DFT results

Formula; Symmetry; Case; Theory; Remark; Result; expt.
AlTaO4; Cmmm; -; PBE; -; calculated direct band gap 1.914 eV; -
BiYCaBaO6; F-43m; -; PBEsol; -; calculated band gap 2.1 eV; -
NiPdCoFe; Pmmm; +1.5% axial strain in the [010] direction; PBEsol; -; average volume per atom 12 Å3/atom; -
ordered CdS0.6Se0.4; R3m; (0001) in-plane biaxial strain of +2%; r2SCAN; -; "E(ε) − E(0) 6.125 meV per atom; average in-plane stress (tensile positive) 1.811 GPa"; -
hexagonal La2O3; P-3m1; ε_biax = +3% in the (0001) plane, all other strains zero; PBE; -; "mean nearest-neighbour (NN) spacing 2.504 angstrom; shortest O nearest-neighbour distance 2.428 angstrom; d_max from O to its first coordination shell 2.807 angstrom"; -
Ga3AsSb2; Imm2; -; PBEsol; -; d_max from As to its first coordination shell 2.514 angstrom; -
ordered Pd2Ge0.5Si0.5; P-6m2; -; PW91; -; density of electronic states g(E) within roughly 0.2 eV on either side of the Fermi level 0.510 states/eV per atom; -
C54 TiSi2; -; (001) in-plane biaxial strain of +1.5%; WC; -; "density of electronic states g(E) within roughly 0.2 eV on either side of the Fermi level 0.365 states/eV per atom; E(ε) − E(0) 6.429 meV per atom; average in-plane stress (tensile positive) 4.684 GPa"; -
BSbO4; P3121; -; PBE; -; εs 10; -
AlBP2; P3m1; -; PET-OMat-S (machine-learned potential); -; average volume per atom 16 Å3/atom; -
ZnPbSSe; P3m1; +3% axial strain in the [0001] direction; LDA; without LO-TO splitting; highest-frequency Γ mode without LO–TO splitting 307 cm^-1; -
LaYCl6; P-6; (0001) in-plane biaxial strain of +3%; PET-OMat-S+D3(BJ) (machine-learned potential); -; "E(ε) − E(0) 4.771 meV per atom; average in-plane stress (tensile positive) 0.944 GPa"; -
ordered AgLiCl1.5Br0.5; Pmm2; -; PBE+D3; -; me* 0.37 m₀; -
SnGe4C; P21; -; r2SCAN; -; me* 0.08 m₀; -
hexagonal MgCsCl3; -; (0001) in-plane biaxial strain of -3.6%; HSE06@PBE; -; calculated band gap 6.6 eV; unstrained MgCsCl3 (P63/mmc): band gap = 8.5 eV
ordered Ta0.5Nb0.5N; P3m1; -; PBEsol; doubtful: it includes the strain energy of another functional's geometry; enthalpy of formation -0.9 eV/atom; -